Calculated properties

1. PbTiO4 [P2/c]: r2SCAN+rVV10 enthalpy of formation -2.20 eV/atom
2. BaHf12Se8 [P4/mmm]: r²SCAN enthalpy of formation -1.08 eV/atom
3. LaHg11 [I4_1/amd]: r²SCAN enthalpy of formation -0.09 eV/atom
4. PdIrO4 [P2/m]: r²SCAN enthalpy of formation -0.72 eV/atom
5. Si5As6O25 [P-1]: r²SCAN enthalpy of formation -1.92 eV/atom
6. RbK3Cu12Se8 [R-3m]: r²SCAN enthalpy of formation -0.46 eV/atom
7. LaAcO3 [P3m1]: r²SCAN enthalpy of formation -3.63 eV/atom
8. Li6SrCa3P2N8 [P2_1/c]: HSEsol enthalpy of formation -0.97 eV/atom
9. Pr2Pt6Ga [P6_3/mmc]: r²SCAN enthalpy of formation -0.89 eV/atom
10. Ba2CaAs4 [Fdd2]: r2SCAN+rVV10 enthalpy of formation -1.15 eV/atom
11. Ni3In [P63/mmc], no spin: r2SCAN+rVV10 enthalpy of formation -0.06 eV/atom [expt.: Ni3In (P63/mmc): formation enthalpy -46.93 kJ/mol (298.15 K, experimental value quoted from Schmid)]
12. Ba7AgGa5Se15 [P31c]: r2SCAN+rVV10 enthalpy of formation -1.58 eV/atom